Compound	Symmetry	System	Functional	Result	experimental value
Hf3NbC4	Cmmm	O substitutional on C (next to 4 Hf and 2 Nb), site fraction 1/16	HSE12s	density of states N(E) averaged over approximately E_F ± 0.4 eV 0.193 states/eV per atom	-
Ca6LaTe8	I4/mmm	neutral H interstitial, 30-atom cell	TASK	density of states N(E) averaged over approximately E_F ± 0.4 eV 0.320 states/eV per atom	-
ZrTi2VN4	F222	neutral N vacancy (next to 3 Ti, 1 V and 2 Zr), cell size N_atoms = 32	hybrid DFT (HSE06)	density of states N(E) averaged over approximately E_F ± 0.4 eV 0.166 states/eV per atom; spin polarisation of the electronic states near the Fermi level 8.64 %; total spin magnetic moment of the cell 2.251 Bohr magnetons; largest single-site spin moment (m_max) 2.050 Bohr magnetons	-
AuAg2	Fddd	Cd substitutional on Ag (next to 8 Ag and 4 Au), site fraction 1/16	hybrid DFT (HSE06)	density of states N(E) averaged over approximately E_F ± 0.4 eV 0.242 states/eV per atom	-
Y3RhSi3	P-1	neutral Si vacancy (next to 3 Rh, 1 Si and 5 Y), cell size N_atoms = 28	r²SCAN+SOC	density of states N(E) averaged over approximately E_F ± 0.4 eV 0.554 states/eV per atom	-
gadolinium chromate(V)	I4_1/amd	-	PBEsol+SOC	density of states N(E) averaged over approximately E_F ± 0.4 eV 0.435 states/eV per atom; largest single-site spin moment (m_max) 6.762 Bohr magnetons; maximum absolute m_orb over all atomic sites 0.020 Bohr magnetons	ordered moment 6.8 μB (for Gd, 2 K, neutron powder diffraction)
Mg2Rh5ZnB2	P4/mbm	Cd substitutional on Mg, site fraction 1/8	vdW-DF3-opt1	density of states N(E) averaged over approximately E_F ± 0.4 eV 0.346 states/eV per atom	-
YPtZnAl2	I4mm	neutral Y vacancy, cell size N_atoms = 25	DFT (r2SCAN)	density of states N(E) averaged over approximately E_F ± 0.4 eV 0.461 states/eV per atom	-